First-principles data

* Ga5Al3Te3Se5 (No. 156), Fe atom occupying a Ga lattice site (Fe_Ga) (site 4 of 5), 1 in every 15 substituted: DD-r2SCANH computed gap between filled and empty levels 0.647 eV, net spin moment of the cell 5 μB, largest spin moment on one atom 3.783 μB
* ThSi2-type YSi2 (I41/amd), Ga substituting for Si, 1 in 36: GGA-PBEsol substitution energy -0.24 eV
* InCuHfSeS2 (P21/m): PET-OMat-S (machine-learned potential) shear modulus (Hill average) 18.26 GPa, Young's modulus (Hill average) 46.75 GPa, highest zone-centre vibration of the computed cell 310.5 cm⁻¹, energy of mixing from InCuHfSe3 and InCuHfS3 in the P21/m structure 11.25 meV/atom, Poisson's ratio (Hill average) 0.280, longitudinal speed of sound in a polycrystal 3.175 km/s
* (100) RbAuSeS2 surface (No. 15), t_film = 12.1 Å: sX-LDA computed band gap 2.02 eV
* Ni3In (P63/mmc), Au substituting for In, 1 in 6: HSE06 hybrid DFT (remark: doubtful: the cells may be in different spin or electronic states, so their differences needn't come from the stated change) density of states within about 0.4 eV of the Fermi level 0.258 states/eV per atom, spin polarisation near the Fermi level -14.38 %, net spin moment of the cell 12.8 μB, largest spin moment on one atom 0.882 μB
* PbC4O4 (I41/amd), neutral C vacancy (3-fold site), 36-atom cell, from the pure elements: DFT-LDA (remark: doubtful: it includes the strain energy of another functional's geometry) formation energy 1.56 eV
* (110) MgRhCuSn surface (No. 216), t_film = 6.7 Å: SevenNet-l3i5 (machine-learned potential) surface energy 0.78 J/m²
* Ca2Ga2O5 (No. 46), Zr atom occupying a Ga lattice site (Zr_Ga) (4-fold site), 1 in every 8 substituted: r2SCAN+SOC (remark: doubtful: it includes the strain energy of another functional's geometry) substitution energy -1.06 eV
* (111) Sc2Ni6B surface (No. 225), t_film = 13.0 Å: DFT-LDA (remark: doubtful: it includes the strain energy of another functional's geometry) surface energy 2.04 J/m²
* ScHfPd6 (P4/mmm), Cu substituting for Pd (next to 8 Pd and 4 Sc), 1 in 24: r2SCAN meta-GGA (remark: doubtful) density of states within about 0.4 eV of the Fermi level 0.178 states/eV per atom
* Al2NP (P-4m2), O substituting for N, 1 in 8: SCAN+rVV10 density of states within about 0.4 eV of the Fermi level 0.059 states/eV per atom
* ordered W0.5Mo1.5N (No. 115): rev-vdW-DF2 density of states within about 0.4 eV of the Fermi level 0.608 states/eV per atom
* Ag2HgSiS3Se (Cm), (010) surface, 7.9 Å film: HSE06 hybrid DFT mean distance to the nearest neighbour 2.276 Å, distance between the film's outermost nuclei 7.833 Å, shortest distance between two atoms 2.049 Å
* (10-10) La3PdSn3Ge2 surface (No. 189), t_film = 19.8 Å: HSE06 hybrid DFT (remark: doubtful: it includes the strain energy of another functional's geometry) surface energy 0.61 J/m²
* ZrTi2VN4 (No. 22), neutral missing vanadium atom (Va_V), 32-site supercell, all Δμ = 0 relative to the elemental phases: GGA-PBEsol formation energy 1.40 eV
* CsNa2Bi (No. 59), neutral missing Na atom (v_Na), 32 atoms/cell: r2SCAN meta-GGA mean outward shift of the defect site's first shell of neighbours -0.169 Å, largest shift of a host atom 0.548 Å
* CsCaN3O6 (No. 146): AM05 computed widest gap near the Fermi level 2.766 eV, computed gap between filled and empty levels 2.766 eV
* Ga3Al3PAs5 (No. 6): r2SCAN meta-GGA lattice constant a 6.899 Å, lattice constant b 3.989 Å, lattice constant c 9.760 Å
* LaZnAl (No. 129), In atom occupying an Al lattice site (In_Al), 1 in every 8 substituted: GGA-PBEsol density of states within about 0.4 eV of the Fermi level 0.840 states/eV per atom
* (110) Y3CoTe surface (No. 11), t_film = 6.9 Å: DFT-LDA (remark: doubtful: it includes the strain energy of another functional's geometry) surface energy 1.30 J/m²
* Ca3Zn (No. 62): HSE06 hybrid DFT density of states within about 0.4 eV of the Fermi level 0.804 states/eV per atom
* CsAcS2 (R3m), (11-20) surface, 8.8 Å film: HISS+SOC computed smallest direct gap 3.611 eV
* SrAgCu2 (No. 160): GGA-PBEsol formation energy -0.05 eV per atom
* Ta (Pm-3n): r2SCAN meta-GGA volume 18.6 Å³ per atom; vs experiment: Ta (P-421m): volume 18.41 Å³/atom (diffraction)